Computed values

r2SCAN+rVV10 run on lanthanum iodide (LaI) (P6̄m2) finished: atomic volume = 34 Å^3/atom; vs observed: LaI (P63/mmc): volume 32.46 Å³/atom (diffraction)
r2SCAN+rVV10 run on ordered BSe₀.₅S₀.₅ (R3̄m) finished: atomic volume = 15 Å^3/atom
PBE run on Ag₂TeS₄ (C2) finished: atomic volume = 31 Å^3/atom
r2SCAN run on lithium copper iodide (Li₃CuI₄) (P4̄3m) finished: atomic volume = 31 Å^3/atom